BiRuSr2O6 (Fm-3m, #225) was studied in PBEsol, where its largest atomic spin magnetic moment equals 1.984 Bohr magnetons. Within PBEsol, Sn2FeLiO6 (R3, #146) (moments aligned ↑↑↓) is found to have a largest atomic spin magnetic moment of 3.948 Bohr magnetons and a ΔE vs. the FM-start solution of -2.707 meV per Fe atom. Within LDA, NiCd2O3 (P-3m1, #164) (all spins aligned parallel) is found to have a largest atomic spin magnetic moment of 1.445 Bohr magnetons. NbFeLaBaO6 (Cm, #8) was studied in HSE06, where its largest atomic spin magnetic moment equals 3.667 Bohr magnetons. CrCoPr2O6 (R-3, #148) was studied in HSE06, where its largest atomic spin magnetic moment equals 2.396 Bohr magnetons. Within mTASK, NiMnSe2O8 (P-3m1, #164) (remark: not the ground state) is found to have a largest atomic spin magnetic moment of 4.736 Bohr magnetons. V2LaO6 (C2/m, #12) was studied in HSE06, where its largest atomic spin magnetic moment equals 0.568 Bohr magnetons. MnO (R-3m, #166) (under biaxial strain of -3.6% in the (0001) plane) was studied in HSE06, where its largest atomic spin magnetic moment equals 4.497 Bohr magnetons. Measurements on unstrained MnO (R-3m) find an ordered moment of 4.61 μB (for Mn, 2 K, neutron powder diffraction). Within WC, FeLiBr2I2 (C2, #5) (under biaxial strain of +1.5% in the (001) plane) is found to have a largest atomic spin magnetic moment of 3.530 Bohr magnetons. Within PBEsol+U, CuMnO2 (P-1) is found to have a largest atomic spin magnetic moment of 3.805 Bohr magnetons. In the lab, it shows an ordered moment of 3.03 μB (triclinic low-temperature crednerite (C-1 setting), for Mn, 4 K, neutron powder diffraction). Within HSE06, MnB2GeO6 (R-3, #148) (spins antiparallel between neighbouring (0001) planes) is found to have a largest atomic spin magnetic moment of 4.516 Bohr magnetons and an energy difference ΔE with respect to the ferromagnetically initialised state of -0.57 meV per Mn atom. Within HSE06, SrCaIrGaO6 (Cm) (-2% uniaxial strain along [001]) is found to have a largest atomic spin magnetic moment of 1.215 Bohr magnetons.